Calculated properties

Task: estimate the rev-vdW-DF2 result for B2 ruthenium aluminide (Pm-3m, cubic) (+2% biaxial (111) strain at constant perpendicular cell length).
Answer: electronic density of states near the Fermi level (within about 0.2 eV) 0.848 states/eV per atom, mean magnitude of the group velocity on the Fermi surface 5.266 10⁵ m/s, strain energy 15.82 meV per atom and average of the two in-plane principal stresses (tension taken as positive) 8.831 GPa

Task: estimate the PBEsol result for Li₂PNO₂ (Cmc2₁, orthorhombic) (under biaxial strain of +3% in the (010) plane).
Answer: total (electronic + ionic) dielectric constant 7.0

Task: estimate the PET-OMat-S (machine-learned potential) result for SiGe (P6₃/mmc, hexagonal).
Answer: bulk modulus K 59 GPa

Task: estimate the SCAN result for ZrPbSr₂O₆ (Fm-3m, cubic).
Answer: computed minimum direct band gap 2.977 eV

Task: estimate the PBE0+D4 result for ZnCdSeS (Pmm2, orthorhombic) (under biaxial strain of -3% in the (001) plane).
Answer: computed E_g 2.50 eV
Experimentally, Cd0.5Zn0.5S0.5Se0.5 (wurtzite, P63mc) has a band gap of 2.45 eV (film, 300 K, optical transmission).

Task: estimate the PET-OMat-S (machine-learned potential) result for Ni2CuSn (F-43m) (remark: without LO-TO splitting).
Answer: top zone-centre optical mode 218 cm⁻¹

Q: What does PBE+rVV10L give for MoW₃GeSi₇ (Imm2, orthorhombic) (under biaxial strain of +2.4% in the (001) plane)?
A: The electronic density of states near the Fermi level (within about 0.4 eV) is 0.137 states/eV per atom.

Task: estimate the r²SCAN result for Ga₄In₄SSe₇ (P3m1, trigonal) (remark: doubtful: it includes the strain energy of another functional's geometry).
Answer: formation enthalpy -0.65 eV atom⁻¹

Task: estimate the LAK result for Al₅GaIn₂N₈ (P3m1, trigonal).
Answer: directionally averaged hole effective mass (harmonic mean) 0.851 m₀

Q: What does PET-OMat-S+D3(BJ) (machine-learned potential) give for In₅N₂As₃ (C2, monoclinic) (remark: without LO-TO splitting)?
A: The top zone-centre optical mode is 486 cm⁻¹.

Task: estimate the PBE result for Al₂YScO₆ (P-3m1, trigonal).
Answer: directionally averaged hole effective mass (harmonic mean) 1.195 m₀, Voigt–Reuss–Hill shear modulus 91.29 GPa, polycrystalline Young's modulus (Hill) 234.7 GPa, stiffness matrix element C11 274.6 GPa and stiffness matrix element C12 121.8 GPa

Task: estimate the PBEsol result for Cs2Cu2Cl3Br3 (Cm) (remark: doubtful).
Answer: magnetic moment per atom 0.01 μB per atom

Task: estimate the vdW-DF-cx result for NaK₄Cl₅ (C2/m, monoclinic) (under biaxial strain of +2% in the (001) plane).
Answer: average electron effective mass 0.46 m₀

Task: estimate the PBEsol result for KBiTi2O6 (P4/mmm) (at 5 GPa).
Answer: lattice parameter a 3.859 Å, unit-cell parameter c 7.702 Å, ρ_calc 6.367 g/cm3, ⟨d_NN⟩ 2.073 Å, smallest first-neighbour distance of potassium 2.729 Å and maximum first-shell bond length around potassium 2.843 Å
In experiments on K0.5Bi0.5TiO3 (alloy, tetragonal, P4mm) at ambient pressure, the density is 5.77 g/cm³ (ceramic, 298 K, X-ray density, powder XRD Rietveld).

Q: What does SCAN give for Ni3Ru4 (I4/mmm)?
A: The computed E_g is 0.00 eV.

Q: What does PET-MAD-S 1.6 (machine-learned potential) give for ScY (P-6m2, hexagonal) (+0.75% strain applied along the [0001] axis)?
A: The average volume per atom is 29.4 A^3/atom.

Q: What does PBEsol give for NbYB₄ (Pmmm, orthorhombic)?
A: The formation enthalpy is -0.76 eV atom⁻¹.

Q: What does PBE+U give for CoPdRbF₅ (Imma, orthorhombic)?
A: The formation enthalpy is -2.11 eV atom⁻¹.

Q: What does BLYP+D3 give for GaInAl₂O₆ (R3, rhombohedral) (under 2 GPa pressure)?
A: The average electron effective mass is 0.28 m₀.

Task: estimate the rev-vdW-DF2 result for boron phosphide (BP) (P-6m2, hexagonal).
Answer: average volume per atom 16.1 A^3/atom
As measured, BP (F-43m) has a volume of 11.68 Å³/atom (diffraction).

Task: estimate the WC result for a nanosheet of HZO (HfZrO₄).
Answer: ionization potential 8.05 eV

Q: What does PBEsol give for rock-salt germanium telluride?
A: The average volume per atom is 25.7 A^3/atom.
In experiments on GeTe (Fm-3m), the volume is 27.16 Å³/atom (diffraction).

Q: What does SevenNet-0 (machine-learned potential) give for Re₂YSiC (Cmcm, orthorhombic) (+1.5% strain applied along the [001] axis)?
A: The average volume per atom is 15.8 A^3/atom.

Task: estimate the r²SCAN result for NbNa₃O₈ (I-42m, tetragonal).
Answer: lowest optical phonon frequency at Γ (imaginary shown as negative) -62.32 cm⁻¹, relative permittivity ε_r (electronic contribution, averaged over directions) 2.754, static refractive index n(0) averaged over directions 1.660 and birefringence (n_e − n_o) 0.050